First-principles data

According to revPBE, a two-dimensional (2D) nanosheet of Cd₂MgZnCl₈ has an ionization potential (IP) of 7.86 eV. At the DFT (LDA) level, β-Si₃N₄ (remark: doubtful: it includes the strain energy of another functional's geometry) shows a formation energy from the elements of -1.40 eV/atom. In experiments on it, the formation enthalpy is -828 kJ/mol (powder, 298.15 K, fluorine combustion calorimetry).